{"compound": "SrCdCu2As2", "space_group": "P-3m1", "method": "PET-MAD-S 1.6 (machine-learned potential)", "V/N [Å³ per atom]": 19.7}
{"compound": "RbK5P2", "space_group": "P3m1", "method": "HSE06", "V/N [Å³ per atom]": 36.2}
{"compound": "AgSbO", "space_group": "Pnma, No. 62", "method": "PBEsol", "V/N [Å³ per atom]": 20.4}
{"compound": "bismuth iridate pyrochlore", "system": "ε_biax = -0.75% in the (111) plane", "method": "PBEsol", "V/N [Å³ per atom]": 12.4}
{"compound": "Ni₆PtMn₂", "space_group": "C2/m, No. 12", "method": "r2SCAN", "V/N [Å³ per atom]": 11.8}
{"compound": "Ga₃Np", "space_group": "P4/mmm, No. 123", "system": "+2.25% axial strain in the [110] direction", "method": "PET-OMat-S (machine-learned potential)", "remark": "not the ground state", "V/N [Å³ per atom]": 19.7}
{"compound": "Ga₂ReTi₂", "space_group": "P4/mbm, No. 127", "method": "PBEsol", "V/N [Å³ per atom]": 14.9}
{"compound": "KSnBi", "space_group": "P63mc", "method": "PET-MAD-S 1.6 (machine-learned potential)", "V/N [Å³ per atom]": 38.5}
{"compound": "AgSe2O5", "space_group": "C2/c", "system": "-1.5% biaxial strain in the (001) plane", "method": "optPBE-vdW", "V/N [Å³ per atom]": 15.8}
{"compound": "Sb2Te3", "space_group": "R-3c", "experiment": "Sb2Te3 (R-3m): volume = 31.97 Å³/atom (302 K, diffraction)", "method": "r2SCAN", "V/N [Å³ per atom]": 36.3}
{"compound": "Au₄Mn", "space_group": "C2/m, No. 12", "method": "MACE-MPA-0 (machine-learned potential)", "remark": "not the ground state", "V/N [Å³ per atom]": 17.5}
{"compound": "MoV₂SrO₈", "space_group": "C2/m, No. 12", "system": "ε_biax = -1.5% in the (010) plane", "method": "r2SCAN", "V/N [Å³ per atom]": 14.8}